formula	symmetry	case	functional	remark	result	expt.
YNbO4	P2/c, No. 13	-	HSE06@PBE	-	theoretical smallest direct gap 5.741 eV	YNbO4 (C2/c): band gap = 4.1 eV (powder, absorption edge and luminescence excitation)
CaBGeP	P4/nmm, No. 129	-	PBEsol	-	density of states within about 0.2 eV of the Fermi level 0.273 states/eV per atom	-
ZnAg3	Cmmm, No. 65	neutral interstitial N, cell size N_atoms = 32	PBE	-	largest shift of a host atom 0.235 Å	-
LaYP2O8	I-4m2	neutral O vacancy (site 1 of 2), 36-atom cell, from the pure elements	PBEsol	-	formation energy 4.97 eV	-
β-FeB	Pnma, No. 62	-	PBEsol	-	magnetic moment 0.59 μB/atom	saturation moment per atom = 0.549 μB (powder, magnetometry)
Ga3Al2AsSb4	Cm, No. 8	-	PBEsol	-	theoretical smallest direct gap 0.467 eV	-
ZrTaC2	R-3m, No. 166	-	PBEsol	-	lattice constant a 3.211 Å; lattice constant c 15.81 Å	-
(11-20)-oriented SrCd2Sb2 surface	P-3m1, No. 164	4.7-Å-thick slab	r²SCAN	doubtful: it includes the strain energy of another functional's geometry	surface energy 0.49 J/m2	-
TiGeSb	P4/nmm	neutral Sb vacancy, 24-atom cell, from the pure elements	SevenNet-l3i5 (machine-learned potential)	-	formation energy 1.93 eV	-
TiTaSiGe	Pmmn	-	MACE-MPA-0 (machine-learned potential)	-	lowest optical phonon at the zone centre (negative if imaginary) -41.20 cm⁻¹	-
Ba2ZrTiO6	Fm-3m, No. 225	neutral Zr vacancy, 40-atom cell, chemical potentials of the pure elements	PBEsol	-	formation energy 15.49 eV	-
(001)-oriented B1 PbS surface	-	11.9-Å-thick slab	revTPSS	-	ionization potential 4.50 eV	PbS (Fm-3m): ionisation energy = 5 eV (photoemission threshold)
(11-20)-oriented CdZnSeTe surface	R3m, No. 160	10.9-Å-thick slab	PET-OMAD-S (machine-learned potential)	-	surface energy 0.32 J/m2	-
Al6P2AsSb3	Pmm2	Cd substituting for Al (site 5 of 6), 1 in 24	r2SCAN+D3(BJ)	doubtful: it includes the strain energy of another functional's geometry	substitution energy 0.95 eV	-
FeB-type HfSi	Pnma	(100) surface, 6.8 Å film	WC	-	work function 2.91 eV	-
Mg4ZnO5	R-3m	H substituting for O (site 3 of 3), 1 in 20	PBEsol	-	lattice constant a 2.999 Å; lattice constant c 36.74 Å; mean distance from the doped site to its 6 nearest neighbours 2.178 Å; change in volume per atom 1.315 %	-